Simulation summary

rhombohedral Ag3 Au1 O2 (space group R-3m) was studied in HSE06 with spin-orbit coupling, where its inversion energy by HSE06 (negative if inverted) equals 1.66 eV, its band gap by HSE06 with spin-orbit coupling equals 1.61 eV and its topological band gap by HSE06 equals 0.00 eV.

Within DFT-r2SCAN, wurtzstannite Cu2ZnSiSe4 is found to have a lattice thermal conductivity in its best direction at 300 K by the Boltzmann equation in r2SCAN of 5.43 W/(m K), a free path beyond which half of the heat is carried at 300 K by the Boltzmann equation in r2SCAN of 167.5 nm, a mean lattice thermal conductivity with one isotope of each element at 300 K by the Boltzmann equation in r2SCAN of 4.95 W/(m K) and a share of the heat-carrying phonons' scattering that is by four-phonon collisions at 300 K by the Boltzmann equation in r2SCAN of 12 %.

rhombohedral Al1 Ge1 Po1 (space group R-3m) was studied in HSE06 with spin-orbit coupling, where its inversion energy by HSE06 (negative if inverted) equals 0.12 eV, its band gap by HSE06 with spin-orbit coupling equals 0.12 eV and its topological band gap by HSE06 equals 0.00 eV.

YScIr2 (space group Fm-3m) was studied in DFT-r2SCAN, where its volume equals 18.3 Å³/atom.

Within DFT-r2SCAN, orthorhombic La3 Si4 Sr1 (space group Amm2) is found to have an energy of formation of -0.72 eV/atom.

Within r²SCAN+rVV10, orthorhombic Ba1 Bi1 Li1 Te1 (space group Imm2) is found to have a net moment of 0.00 μB/atom.

Ni2Bi6I3 (space group Imm2) was studied in r²SCAN+rVV10, where its density equals 7.62 g/cm³, its energy above competing phases equals 76 meV/atom, its cohesive energy equals 2.80 eV/atom and its states at Fermi level equals 0.48 per eV per atom.

Experiment gives Bi1 Br3 (C2/m) a volume of 36.37 Å³/atom (diffraction). Within r²SCAN+D4, orthorhombic Bi1 Br3 (space group Pnnm) is found to have a volume of 34.6 Å³/atom.

cubic H3 La1 Pd1 (space group Pm-3m) was studied in isotropic Eliashberg theory in PBEsol, where its superconducting temperature by isotropic Eliashberg theory equals 0.0 K.

rhombohedral Mo1 S1 Se1 (space group R3m) (temperature: 300, bands: hse06, carriers: holes, doping: 19) was studied in perturbation theory (r²SCAN), where its electronic permittivity, as AMSET was given it equals 12.6.

cubic Br1 Cl1 Tl2 (space group Fm-3m) was studied in DFT-HSE06, where its computed least direct gap equals 2.52 eV.

Within r²SCAN+rVV10, monoclinic Mg1 Pt2 Sr3 (space group P21/m) is found to have a width of the hyperbolic range of photon energy of 0.00 eV, a chroma C* of 19, a lightness L* of 80, a redness a* of -6, a yellowness b* of 18 and a least plasma energy over polarisations of 2.20 eV.

hexagonal Ca1 Ga2 N2 (space group P63/mmc) was studied in DFT-r2SCAN, where its bulk modulus equals 135 GPa.

monoclinic S2 Sn1 Sr1 (space group Pm) was studied in DFT-r2SCAN, where its volume equals 25.9 Å³/atom.

tetragonal Na2 O1 Te2 Ti2 (space group I4/mmm) was studied in r²SCAN+rVV10, where its largest atomic moment equals 0.94 μB, its magnetisation equals 0.00 T, its size of the spin polarisation at Fermi level equals 0.0 % and its lead of parallel spins over the best other order equals -108 meV per magnetic atom.

orthorhombic perovskite KCdF3 was studied in DFT-r2SCAN, where its energy of formation equals -2.71 eV/atom.